Calculated properties

| formula | space group | system | theory | remark | result | experiment |
|---|---|---|---|---|---|---|
| Sc2In2AlN5 | #12 | neutral V_In center, calculated in a cell of 30 atoms | r2SCAN | doubtful: the moment doesn't fit the electron count, so bands are partly filled on this k-mesh | total spin magnetic moment of the cell 2.162 μB; maximum site-projected spin moment 0.235 μB | - |
| HgCd2S2Se | #156 | - | PBE | - | cell volume per atom 27.6 A^3/atom | - |
| Zn2SSe | #160 | (11-20) face, 7.8 Å thick film | PBEsol | - | ionisation energy 5.86 eV | - |
| CsCl-type nickel monoaluminide | - | - | MEAM (force field) | - | cell volume per atom 11.9 A^3/atom | volume = 11.96 Å³/atom (diffraction) |
| Si2GeSn | #156 | - | MS2 | - | density of states within about 0.4 eV of the Fermi energy 0.034 states/eV per atom | - |
| Heusler LiAg2In | - | (1 1 0) face, 7.1 Å thick film | PBE | doubtful: the cell's symmetry or starting geometry may have kept it from a lower structure | average distance from each atom to its closest neighbor 2.808 Å; height difference between the highest and lowest nuclei in the film 5.000 Å; shortest interatomic distance 2.759 Å | - |
| Pb5Sb | #155 | - | SevenNet-l3i5 (machine-learned potential) | - | cell volume per atom 31.3 A^3/atom | - |
| W4CrN5 | #38 | - | r2SCAN | - | density of states within about 0.4 eV of the Fermi energy 0.586 states/eV per atom | - |